With HSE06, we obtain for YTl2BiS4 (space group #10) a calculated largest energy gap near the Fermi level of 1.374 eV and a calculated highest occupied to lowest unoccupied eigenvalue gap of 1.374 eV. Calculations on 2H-SiC (space group P63mc) with HSE06 yield a calculated largest energy gap near the Fermi level of 3.181 eV and a calculated highest occupied to lowest unoccupied eigenvalue gap of 3.181 eV. Experimentally, it has a band gap of 3.3 eV (2H, indirect). Calculations on M-YTaO4 with PBEsol+SOC yield a calculated largest energy gap near the Fermi level of 3.993 eV and a calculated highest occupied to lowest unoccupied eigenvalue gap of 3.993 eV. In the lab, it shows a band gap of 5.0 eV (transmittance). With LDA, we obtain for HfZrO2Se2 (space group Pmm2) a calculated largest energy gap near the Fermi level of 0.605 eV and a calculated highest occupied to lowest unoccupied eigenvalue gap of 0.605 eV. Calculations on Cd2Hg3S3Se2 (space group #44) with HISS yield a calculated largest energy gap near the Fermi level of 1.138 eV and a calculated highest occupied to lowest unoccupied eigenvalue gap of 1.138 eV. Calculations on potassium-site barium (Ba_K) (site 2 of 2) in K2SrSnCl6 (space group #146) (1 in every 6 substituted) with HSE06 yield a calculated largest energy gap near the Fermi level of 2.392 eV, a calculated highest occupied to lowest unoccupied eigenvalue gap of 1.998 eV, a total spin magnetic moment of the cell of 1 μB and a largest atomic spin magnetic moment of 0.378 μB. With r²SCAN, we obtain for P substituting for Sb (6-fold site) in a sheet of Bi2Sb2S3Se3 (1 in 12) a calculated largest energy gap near the Fermi level of 1.216 eV and a calculated highest occupied to lowest unoccupied eigenvalue gap of 1.216 eV. Calculations on tin-site iridium (Ir_Sn) (6-fold site) in Sn3O4 (space group #14) (1 in every 12 substituted) with optB88-vdW yield a calculated largest energy gap near the Fermi level of 0.968 eV and a calculated highest occupied to lowest unoccupied eigenvalue gap of 0.177 eV. As measured, Sn3O4 (P21/c) has a band gap of 2.46 eV (powder, nanostructure, UV-vis diffuse reflectance). With HSE06, we obtain for a neutral P vacancy in Ca3AsP2 (space group P-62m) (36-atom cell) a calculated largest energy gap near the Fermi level of 0.651 eV, a total spin magnetic moment of the cell of 1 μB and a largest atomic spin magnetic moment of 0.035 μB. Calculations on strontium-site potassium (K_Sr) (8-fold site) in Sr3Sc2O6 (space group #139) (1 in every 9 substituted) with HSE06 (remark: doubtful: a hybrid seldom loses a moment, so this one has probably kept a false state from its start) yield a calculated largest energy gap near the Fermi level of 4.064 eV, a calculated highest occupied to lowest unoccupied eigenvalue gap of 0.000 eV, a total spin magnetic moment of the cell of 0.000 μB and a largest atomic spin magnetic moment of 0.000 μB. With HSE06, we obtain for a neutral indium antisite on the aluminum site (In_Al) (site 2 of 2) in InAlN2 (space group #31) (cell size N_atoms = 32) a calculated largest energy gap near the Fermi level of 2.232 eV and a calculated highest occupied to lowest unoccupied eigenvalue gap of 2.232 eV. When Al0.5In0.5N (alloy, wurtzite, P63mc) is measured, the optical gap is 2.56 eV (film, sputtered on sapphire, degenerate n-type 10^20-10^21 cm-3, Burstein-Moss shifted). Calculations on tellurium-site sulfur (S_Te) in BeTe (space group #216) (12.5% S doping) with HSE06 yield a calculated largest energy gap near the Fermi level of 2.508 eV and a calculated highest occupied to lowest unoccupied eigenvalue gap of 2.508 eV. As measured, undoped BeTe (zinc blende, F-43m) has a band gap of 2.8 eV (300 K, indirect, optical reflection). Calculations on Ga7Te10 (space group #155) with r2SCAN0 yield a calculated largest energy gap near the Fermi level of 2.461 eV and a calculated highest occupied to lowest unoccupied eigenvalue gap of 2.461 eV. With HSE06, we obtain for a neutral selenium interstitial (Se_i) in Cd4HgS2Se3 (space group #8) (cell size N_atoms = 30) a calculated largest energy gap near the Fermi level of 1.371 eV and a calculated highest occupied to lowest unoccupied eigenvalue gap of 1.371 eV. With PBEsol, we obtain for LiFeSiO4 (space group #7) a calculated largest energy gap near the Fermi level of 1.267 eV and a calculated highest occupied to lowest unoccupied eigenvalue gap of 1.267 eV. With HSE06, we obtain for Ge substituting for Te in wurtzite MgTe (space group P63mc) (1 in 18) (remark: doubtful: the run may have ended in a false, metastable or unconverged electronic or spin state) a calculated largest energy gap near the Fermi level of 1.285 eV and a calculated highest occupied to lowest unoccupied eigenvalue gap of 0.000 eV. Experiment gives undoped MgTe (β, wurtzite, P63mc) a band gap of 3.49 eV (direct).